Crystal & Space group & System & Functional & Cell volume per atom [Å3/atom] & experiment \\
\hline
Ag1 Co8 S8 & Fm-3m & - & r2SCAN & 15.5 & - \\
ordered ZrI$_{1.25}$Br$_{0.75}$ & Pm & no spin & HSEsol & 30.6 & - \\
Ce2 Ni2 Sn1 & Immm & - & r2SCAN & 21.1 & - \\
LiSr2IO6 & Fm-3m & - & PBE & 12.8 & - \\
Nb3 Ni1 Se6 & P6$_{3}$22 & - & PBE & 19.9 & - \\
plumbous iodide (PbI$_{2}$) & Fm-3m & - & r2SCAN+rVV10 & 40.5 & PbI2 (R-3m): volume 41.84 Å³/atom (diffraction) \\
Li1 Mg2 Rh1 & Fm-3m & - & r2SCAN & 15.9 & - \\
Sr2MgP2 & Cmc21 & - & r2SCAN+rVV10 & 26.6 & - \\